First-principles data

[r2SCAN+D3(BJ)] C₃H₇NO₂Se [P2₁2₁2₁, orthorhombic] (remark: doubtful): directional harmonic mean hole mass ⟨1/m_h*⟩⁻¹ = 7.500 m0
[DFT (LDA)] MnPtCoSn [F4̄3m, cubic]: magnetic moment = 1.28 μB/atom
[r2SCANh] Li₂Tl₂SiS₆ [Cc, monoclinic]: calculated E_gap = 2.34 eV
[DFT-r2SCAN] Cs2PdIClBr2 [Pm]: compression modulus = 9 GPa
[DFT-r2SCAN] ullmannite-type IrBiSe, uniaxial strain ε = -0.8% along [111]: directional harmonic mean hole mass ⟨1/m_h*⟩⁻¹ = 0.353 m0, strain energy E_s = 0.721 meV atom⁻¹, axial stress under uniaxial loading (tensile positive) = -1.349 GPa
[MS2] La₂YScO₆ [P6̄m2, hexagonal]: volume per atom = 19.5 Å^3/atom
[PET-OMAD-S (machine-learned potential)] In5GaSb5As [P3m1]: softest optical mode frequency at q = 0 (negative if unstable) = 23.60 cm⁻¹
[DFT-PBEsol] SrGa2As2 [P63/mmc]: G_H = 39.22 GPa, VRH Young's modulus = 95.74 GPa, c11 = 110.8 GPa, c12 = 32.44 GPa, c13 = 31.19 GPa, c33 = 103.1 GPa
[SevenNet-0 (machine-learned potential)] In₃AlNAs₃ [P3m1, trigonal]: volume per atom = 24.4 Å^3/atom
[DFT-HSE06] KRhF6 [R-3], +2% biaxial strain in the (10-10) plane, other dimensions held: magnetic moment = 0.25 μB/atom
[TM] Ba₃InO [Pm3̄m, cubic]: ΔE_f = -1.29 eV/atom
[HISS+SOC] V₃In [Cmcm, orthorhombic], using the V₃Al cell parameters: D(E) averaged from about 0.2 eV below to about 0.2 eV above E_F = 0.289 states/eV per atom
[r2SCAN+D3(BJ)] SiF4 [C2/c] (remark: doubtful): volume per atom = 13.6 Å^3/atom; vs experiment: SiF4 (I-43m): volume 15.83 Å³/atom (diffraction)
[DFT-PBEsol] Rb₃SbTe₄ [I4̄3m, cubic]: directional harmonic mean hole mass ⟨1/m_h*⟩⁻¹ = 1.048 m0, c11 = 22.05 GPa, c12 = 5.71 GPa, c44 = 0.08 GPa, G_H = 5.02 GPa
[PBEsol+DMFT] Mn₃Co [P6₃/mmc, hexagonal]: largest local d moment surviving at long times in the paramagnet = 0.346 μB, maximum equal-time d-shell moment = 2.054 μB, quasi-particle mass in units of the bare band mass = 1.483
[rVV10] C7H7NO2S4 [P21/c], at 3 GPa (remark: doubtful): conduction-band effective mass = 3.51 m0
[DFT-PBEsol] Mg₃Pd₄Hg₂ [P3̄m1, trigonal] (remark: without LO-TO splitting): highest phonon wavenumber at q = 0 (without LO–TO splitting) = 278 cm⁻¹
[rVV10] VSn₄S₆Se₄ [P3m1, trigonal]: magnetic moment = 0.07 μB/atom
[DFT-r2SCAN] K₅HF₄ [R3̄m, rhombohedral]: ΔE_f = -2.41 eV/atom
[rev-vdW-DF2] Mo₃ReS₆Te₂ [Imm2, orthorhombic], +1.5% (010) biaxial strain: volume per atom = 19.9 Å^3/atom
[DD-PBE0] ordered Cs₀.₂₅Rb₀.₂₅Li₀.₅Br [Imm2, orthorhombic], [100], [010] shear strain component = +2.4%: calculated lowest direct band-gap energy E_dir = 6.944 eV
[DFT-PBEsol] keatite (silicon(IV) oxide), [001], [110] shear strain component = +3.6%: conduction-band effective mass = 0.53 m0; vs experiment: SiO2 (amorphous): electron mass 0.5 m_e (film, tunnelling effective mass, thermally grown thin oxide, Fowler-Nordheim tunnelling)
[DFT-PBEsol] Nb₂Pd [P4/nmm, tetragonal]: D(E) averaged from about 0.2 eV below to about 0.2 eV above E_F = 0.832 states/eV per atom
[GW (G0W0@PBEsol)] ordered Mg₀.₅Cd₀.₂₅Zn₀.₂₅Te [Cm, monoclinic], uniaxial [001] strain of -1.5%, laterally clamped: calculated lowest direct band-gap energy E_dir = 2.325 eV
[DFT-HSE06] VPt2Se5Te [P3m1]: calculated E_gap = 0.00 eV
[PET-OMat-S (machine-learned potential)] MnPd₂Ni [P4/mmm, tetragonal] (remark: not the ground state): G_H = 47.84 GPa, VRH Young's modulus = 125.3 GPa, c11 = 166.8 GPa, c12 = 48.09 GPa, c13 = 106.4 GPa, c33 = 145.4 GPa
[DFT-r2SCAN] Sr3Ru2O7 [I4/mmm], -2% biaxial strain in the (110) plane: lattice parameter a = 3.933 Å, cell length c = 19.89 Å, ρ_calc = 6.231 g/cm³, average nearest-neighbor distance ⟨d_NN⟩ = 2.094 Å, minimum first-shell distance around Sr = 2.372 Å, longest Sr–neighbour distance in the first coordination sphere = 2.844 Å; vs experiment: unstrained Sr3Ru2O7 (Sr3Ti2O7 type, I4/mmm): a = 3.89, c = 20.552 Å
[optB86b-vdW] YPd5Al2 [I4/mmm]: D(E) averaged from about 0.2 eV below to about 0.2 eV above E_F = 0.258 states/eV per atom
[HSE06+D3] C₇H₆ClNO₂ [P1̄, triclinic]: longest H–neighbour distance in the first coordination sphere = 1.089 Å
[r2SCAN+D3(BJ)] CS₂ (carbon bisulfide) [Cmce, orthorhombic], at 0.5 gigapascals: G_H = 3.51 GPa, VRH Young's modulus = 9.41 GPa, Voigt-Reuss-Hill Poisson ratio ν_VRH = 0.341
[SevenNet-0 (machine-learned potential)] Rh₃Zn₂In [P4/mmm, tetragonal]: ΔE_f = -0.43 eV/atom
[r2SCAN-L] Ti₃NiGe₂Si₂ [Pmm2, orthorhombic] (remark: doubtful: it includes the strain energy of another functional's geometry): ΔE_f = -0.32 eV/atom